[r²SCAN] titanium cobalt germanide (Ti4Co7Ge6) [Im-3m]: ΔHf = -0.43 eV atom⁻¹
[r²SCAN] zirconium manganese silicide (ZrMn6Si6) [P6/mmm]: ΔHf = -0.44 eV atom⁻¹
[r²SCAN] TiNb2C [Cmmm]: ΔHf = -0.36 eV atom⁻¹
[r²SCAN] Sc4CP2 [R-3m]: ΔHf = -1.04 eV atom⁻¹
[HSE] CaN6 [Fddd]: ΔHf = -0.06 eV atom⁻¹ [expt.: formation enthalpy 14 kJ/mol (orthorhombic)]
[r²SCAN+rVV10] intermetallic SrHgPb [P63mc]: ΔHf = -0.60 eV atom⁻¹
[r²SCAN] Li6Mg3Ga [P21/m]: ΔHf = -0.10 eV atom⁻¹
[r²SCAN+rVV10] PbSeHI [P63mc]: ΔHf = -0.39 eV atom⁻¹
[HSE] phoenicochroite (CrPb2O5): ΔHf = -1.37 eV atom⁻¹ [expt.: formation enthalpy -1172 kJ/mol, or -1.518 eV/atom (298.15 K, acid solution calorimetry)]
[r²SCANh] orthorhombic InLiSe2: ΔHf = -1.09 eV atom⁻¹
[r²SCAN] intermetallic HfZnAl [Imma]: ΔHf = -0.44 eV atom⁻¹
[r²SCAN+rVV10] neodymium rhodium antimonide (NdRh6Sb4) [P-6m2]: ΔHf = -0.66 eV atom⁻¹
[r²SCAN] ordered Mg0.5Cd0.5Se0.5S0.5 [Pca21]: ΔHf = -1.19 eV atom⁻¹
[r²SCAN] In2SnO4 [Ama2]: ΔHf = -1.48 eV atom⁻¹
[r²SCAN+rVV10] bismuth manganese selenide (Bi2MnSe4) [C2/m]: ΔHf = -0.58 eV atom⁻¹
[r²SCANh] potassium strontium titanium oxide (K2SrTi10O22) [Cm]: ΔHf = -3.29 eV atom⁻¹